## monoclinic BiSb3Se6 in Cm, monoclinic, neutral Bi-on-Sb antisite (Bi_Sb) (site 3 of 3), 30-atom simulation cell
HSE06 results
calculated largest energy gap near the Fermi level: 0.448 eV
calculated ε(lowest unoccupied) − ε(highest occupied): 0.448 eV

## tetragonal BiCuSeO in P4/nmm, tetragonal, (100) facet, slab thickness = 7.9 Å
PBE results
nearest-neighbor distance averaged over all atoms: 2.288 Å
geometric slab thickness excluding atomic radii: 6.101 Å
minimum interatomic distance: 2.131 Å

## MoW3Pt6Au6 in I4mm
PBEsol results
remark: doubtful: it includes the strain energy of another functional's geometry
mixing enthalpy with respect to P4mm Mo2Pt3Au3 and P4mm W2Pt3Au3: 3.443 meV atom⁻¹

## 2H-PbI2, sheet, 3 monolayers
LDA results
ionisation energy: 6.47 eV

## rhombohedral In2CuIrSn2 in R-3m, rhombohedral
MACE-MPA-0 (machine-learned potential) results
remark: without LO-TO splitting
highest phonon wavenumber at q = 0 (without LO–TO splitting): 133 1/cm

## InGaPSb in R3m
PBEsol+D3(BJ) results
DOS near EF (about ±0.4 eV): 0.155 states/eV per atom

## cubic GdTl3 in Pm-3m, cubic, (111) facet, slab thickness = 5.5 Å
PBEsol results
largest local spin magnetic moment μ_spin: 7.397 μB

## pyrite-type CdSe2 in Pa-3, cubic, (001) facet, slab thickness = 10.1 Å
PBE0@PBE results
calculated minimum vertical band gap: 2.311 eV

## hexagonal YFeNi3Pt in P-6m2, hexagonal
SevenNet-0 (machine-learned potential) results
formation energy from the elements: -0.38 eV/atom

## orthorhombic IrCu3Al5 in Imm2, orthorhombic, (010) facet, slab thickness = 13.0 Å
PBEsol results
remark: doubtful: the k-mesh, or the interpolation on it, may be too coarse
DOS near EF (about ±0.2 eV): 0.338 states/eV per atom

## hexagonal Nb2MoN3 in P-6m2, hexagonal, neutral Nb-on-Mo antisite (Nb_Mo), 24-atom simulation cell
PBE results
DOS near EF (about ±0.4 eV): 0.242 states/eV per atom

## TaVC in P3m1, neutral C vacancy, 27-atom cell, from the pure elements
PBE results
ΔEf: 2.70 eV

## KAgO2 in P21/c
WC results
remark: doubtful: it includes the strain energy of another functional's geometry
formation energy from the elements: -0.63 eV/atom

## TaMo3Se8, Bi substituting for Mo (site 2 of 3) in a sheet, 1 in 9
r2SCAN+rVV10 results
DOS near EF (about ±0.4 eV): 0.333 states/eV per atom

## orthorhombic GaAlN2 in C222, orthorhombic, biaxially strained by -0.5% in the (110) plane ({100} in cubic notation)
PBE results
cell length a: 4.458 Å
b-axis length: 4.503 Å
c: 4.440 Å

## B1 MgS
PET-OMAD-S (machine-learned potential) results
cell volume per atom: 17.4 Å^3/atom
lab value: volume = 17.61 Å³/atom (diffraction)